DFT results

crystal, space group, system, method, remark, result, measured
hexagonal boron nitride, -, -2% uniaxial strain along [11-20], rev-vdW-DF2, -, average volume per atom 9 Å³/atom, unstrained BN (P63/mmc): volume = 9.04 Å³/atom (diffraction)
Ag2Al2SeS3, C2, -3% biaxial strain in the (001) plane, MACE-MPA-0 (machine-learned potential), -, average volume per atom 22 Å³/atom, -
nickel chloride, -, "sheet, +2.4% biaxial strain in its plane", PBE+U, without LO-TO splitting, highest phonon wavenumber at q = 0 (without LO–TO splitting) 273 cm^-1, -
GaAsP2, -, sheet, DFT (PBEsol), doubtful, ionization potential (IP) 5.4 eV, -
Hg2AsI, R3m, -, PBEsol+D3, -, DOS within ~0.2 eV of EF 0.090 states/eV per atom, -
InBiC3N6, R3c, -, MACE-MPA-0 (machine-learned potential), -, isotropic shear modulus μ (Hill approximation) 16.47 GPa; modulus of elasticity (Hill average) 45.61 GPa; elastic stiffness coefficient c11 61.63 GPa; elastic stiffness coefficient c12 47.88 GPa; elastic stiffness coefficient c13 58.31 GPa; elastic stiffness coefficient c33 240.2 GPa, -
Li2GeMoS6, R-3, -, DFT (LDA), -, DOS within ~0.2 eV of EF 0.248 states/eV per atom, -
hcp magnesium, P6_3/mmc, at 1 GPa, DFT (PBE), -, (ρλ)_c 8.908 10⁻¹⁶ Ω m², -
PtCu, P4/mmm, at 12 GPa, MEAM (force field), -, average volume per atom 13 Å³/atom, -
Ga3PAs2, P3m1, -, GFN1-xTB (tight binding), -, incompressibility 61 GPa, -
Pb5S3Se2, R-3m, "+4.5% biaxial strain in the (0001) plane, other dimensions held", RPBE, -, energy difference ΔE with respect to the unstrained lattice 34.84 meV atom⁻¹; mean in-plane stress (negative in compression) 3.899 GPa, -
ZnFe2Al2O7, C2/c, -, PBE+U, -, average volume per atom 13 Å³/atom, -
fcc iridium, Fm-3m, -, LAK, -, elastic stiffness coefficient c44 247.3 GPa, "C44 = 256 GPa (single crystal, 300 K)"
In2GaAl2N5, R3m, -, DFT (PBEsol), -, electron effective mass m* 0.13 m₀, -
cubic gallium nitride, -, -, DFT (PBE), -, ε(0) 11, static permittivity = 9.3 (zincblende)
Ba3P4, Fdd2, -, DFT (r2SCAN), -, calculated E_gap 0.7 eV, -
In2GaN3, Cm, -1.2% uniaxial strain along [001], GFN1-xTB (tight binding), -, energy difference ΔE with respect to the unstrained lattice 0.588 meV atom⁻¹; uniaxial stress σ (positive in tension) -0.996 GPa, -
NbSiC2, P63mc, -, DFT (PBE), -, DOS within ~0.2 eV of EF 0.433 states/eV per atom, -
AlIn5PAs5, Pm, -, DFT (PBEsol), -, average volume per atom 27 Å³/atom, -
FeO4, C2/c, -, PET-OMAD-S+D3(BJ) (machine-learned potential), -, average volume per atom 13 Å³/atom, -
In3AlO6, Cm, -, MACE-MPA-0+D3(BJ) (machine-learned potential), -, formation enthalpy -2.0 eV per atom, -
VWSe2Te2, P-6m2, -, DFT (LDA), -, net spin moment 0.1 μ_B/atom, -
WMo3O12, Pm, -, DFT (LDA), -, electron effective mass m* 0.84 m₀, -
WSSe, P-3m1, -, PBE0@PBE, -, calculated E_gap 1.8 eV, "WSSe (P3m1): optical gap = 1.9 eV (film, 1 layer, 0 K, photoluminescence)"